Calculated properties

Formula, Symmetry, Case, Theory, Remark, Ionization energy [eV], expt.
orthorhombic AsGa₃NP, Imm2, "(100) slab, 5.5 Å film", DFT-PBEsol, -, 4.75, -
NaRhS2, P-3m1, "(11-20) surface, 7.2 Å film", DFT-PBEsol, -, 4.60, -
Cs2AuCuSe2, C2/m, "(010) surface, 8.1 Å film", hybrid DFT (HSE06), -, 3.43, -
CrRaS₂, -, "slab model of the (001) surface, about 9 Å thick (on the ordered crystal's own axes), with Te for the outermost S", hybrid DFT (HSE06), -, 5.07, -
half-Heusler GeNiZr, -, "(110) slab, 8.2 Å film", DFT-PBEsol, -, 3.82, -
FrOsF6, R-3, "(11-20) surface, 4.0 Å film", DFT-PBEsol, -, 6.38, -
InSbTe2, R3m, "(11-20) surface, 10.7 Å film", vdW-DF-cx, -, 4.20, -
orthorhombic MgN₂Zr, Pnma, "(001) slab, 11.1 Å film", DFT (LDA), -, 4.05, -
tetragonal SeSn, I4/m, "(110) slab, 12.1 Å film", DFT (LDA), -, 5.37, "SeSn (orthorhombic (GeS-type, Pnma)): ionisation energy = 4.92 eV ((100) face, XPS secondary cut-off)"
NdH2O2Cl, P21/m, "(010) surface, 5.7 Å film", PBEsol+U+SOC, -, 6.10, -
CsZnAs, P-6m2, "(11-20) surface, 4.2 Å film", HISS+SOC, -, 3.31, -
orthorhombic Ga₄SSe₃, Pmc2₁, "isolated sheet, 1 layer", HSE06+D3, doubtful, 6.47, -